Computed values

With r2SCAN+rVV10, we obtain for C17H12ClNO [P-1] a cell volume per atom of 10.1 Å3/atom.

Calculations on SrCuAu4Ga2 intermetallic [#166] with DFT-r2SCAN yield a cell volume per atom of 19.6 Å3/atom.

With DFT-r2SCAN, we obtain for the copper palladium oxide Cu2Pd3O8 [#12] a cell volume per atom of 11.0 Å3/atom.

Experiment gives Ni2HfGa (Fm-3m) a volume of 13.81 Å³/atom (diffraction). Calculations on Ni2HfGa intermetallic [#225] with DFT-r2SCAN yield a cell volume per atom of 13.7 Å3/atom.

Calculations on the magnesium platinum oxide Mg2Pt3O8 [#12] with DFT-r2SCAN yield a cell volume per atom of 11.6 Å3/atom.

When Zn (P63/mmc) is measured, the volume is 15.21 Å³/atom (diffraction). Calculations on Zn [#166] with DFT-r2SCAN yield a cell volume per atom of 14.6 Å3/atom.

Calculations on the lithium lanthanum neptunium fluoride Li2LaNpF8 [#82] with r2SCAN+U yield a cell volume per atom of 13.6 Å3/atom.

With r2SCAN+rVV10, we obtain for the rubidium barium lead sulfide Rb2BaPb2S4 [#12] a cell volume per atom of 32.4 Å3/atom.

With r2SCAN+rVV10, we obtain for the barium strontium lead bromide BaSr2PbBr8 [#47] a cell volume per atom of 34.0 Å3/atom.

Calculations on the chromium manganese iron nitride CrMn2FeN [#123] with DFT-r2SCAN yield a cell volume per atom of 12.1 Å3/atom.

With DFT-r2SCAN, we obtain for the lithium bismuth scandium oxide Li4BiScO6 [#5] a cell volume per atom of 10.2 Å3/atom.

Calculations on the barium zinc tin silicide Ba2Zn4SnSi3 [#115] with DFT-r2SCAN yield a cell volume per atom of 21.7 Å3/atom.

Calculations on the calcium phosphide Ca2P [#139] with r2SCAN+rVV10 yield a cell volume per atom of 25.4 Å3/atom.

Calculations on the rubidium osmium chloride Rb2OsCl6 [#139] with r2SCAN+rVV10 yield a cell volume per atom of 26.4 Å3/atom.

Experimentally, C14H6Br4F4I2N6 (P-1) has a volume of 15.10 Å³/atom (120 K, diffraction). Calculations on C14H6Br4F4I2N6 [#2] with r2SCAN+rVV10 yield a cell volume per atom of 14.6 Å3/atom.

With DFT-r2SCAN, we obtain for the potassium copper oxide K7Cu3O8 [#2] a cell volume per atom of 17.5 Å3/atom.

Calculations on Au9InSn2 intermetallic [#2] with DFT-r2SCAN yield a cell volume per atom of 19.7 Å3/atom.

Calculations on the barium lanthanum copper oxide BaLa2CuO5 [#108] with r2SCAN+U yield a cell volume per atom of 15.3 Å3/atom.

Calculations on the manganese iron oxide Mn3Fe2O8 [#12] with r2SCAN+U yield a cell volume per atom of 10.4 Å3/atom.

With r2SCAN+rVV10, we obtain for the platinum tin sulfide PtSnS3 [#62] a cell volume per atom of 20.7 Å3/atom.

In the lab, NbSe2 (P-6m2) shows a volume of 21.56 Å³/atom (diffraction). Calculations on 4H-NbSe2 with r2SCAN+rVV10 yield a cell volume per atom of 22.1 Å3/atom.

With r2SCAN+rVV10, we obtain for KAg2PSe3S [#8] a cell volume per atom of 24.6 Å3/atom.

Calculations on K3USb3Se8 [#166] with r2SCAN+rVV10 yield a cell volume per atom of 30.7 Å3/atom.

Calculations on the potassium molybdenum phosphide K6MoP4 [#186] with r2SCAN+rVV10 yield a cell volume per atom of 31.0 Å3/atom.

Calculations on La2Cu2Al3 intermetallic [#12] with DFT-r2SCAN yield a cell volume per atom of 20.7 Å3/atom.

With DFT-r2SCAN, we obtain for the yttrium molybdenum copper carbide Y2Mo4Cu3C3 [#15] a cell volume per atom of 14.1 Å3/atom.

With r2SCAN+U, we obtain for the zinc nickel iron oxide ZnNi7Fe16O32 [#1] a cell volume per atom of 10.5 Å3/atom.

With DFT-r2SCAN, we obtain for the francium mercury fluoride Fr2Hg2F7 [#12] a cell volume per atom of 20.7 Å3/atom.

Calculations on KLaAu2Bi2 intermetallic [#164] with r2SCAN+rVV10 yield a cell volume per atom of 30.5 Å3/atom.

With DFT-r2SCAN, we obtain for ScMgAu intermetallic [#62] a cell volume per atom of 19.7 Å3/atom.

Experiment gives HfPdSi (Pnma) a volume of 16.05 Å³/atom (diffraction). With DFT-r2SCAN, we obtain for the hafnium palladium silicide HfPdSi [#62] a cell volume per atom of 16.0 Å3/atom.

With DFT-r2SCAN, we obtain for CaLa2Ga2 intermetallic [#127] a cell volume per atom of 29.8 Å3/atom.